{"formula": "ScIn(AsO₄)₂", "sg": "P2₁/c", "xc": "r²SCAN", "net magnetic moment μ [μ_B/atom]": 0.00}
{"formula": "PtSnSb", "sg": "P213", "case": "(100) surface", "xc": "PET-MAD", "H₂O dissociation TS energy from a machine-learning potential on structures it optimized [eV]": 0.36, "MLIP molecular adsorption energy of H₂O (MLIP-relaxed structures) [eV]": -0.47, "machine-learned force field (MLFF) energy of side-by-side H₂O dissociation products at MLFF-optimized geometries [eV]": -0.20}
{"formula": "Re₃Se₄Br", "sg": "P2₁/c", "xc": "r2SCAN+rVV10", "atomic volume [Å³/atom]": 24.9, "experimental value": "volume = 24.55 Å³/atom (diffraction)"}
{"formula": "ZrGeTe₃", "sg": "R3m", "xc": "r2SCAN+rVV10", "atomic volume [Å³/atom]": 29.5}
{"formula": "Cu₂O grown in a hydrogen ambient (10^−1 bar, 950 °C, anion share 0) with K at a doping level of 10^20.2 cm⁻³ and given a post-growth anneal at 400 °C", "xc": "r2SCAN", "remark": "hydrogen from H2 or its compound with the anion, whichever gives it the lower chemical potential", "acceptor level measured from the valence-band edge [eV]": 0.145}
{"formula": "NaLaS₂", "sg": "I4₁/amd", "xc": "r²SCAN", "E_f [eV atom⁻¹]": -2.13}
{"formula": "Sr₃Pd₂As₂", "sg": "Immm", "xc": "r²SCAN", "net magnetic moment μ [μ_B/atom]": 0.00}
{"formula": "CsScF₃(101̄1) slab", "sg": "R3̄m", "xc": "r2SCAN+rVV10", "work function φ [eV]": 1.71}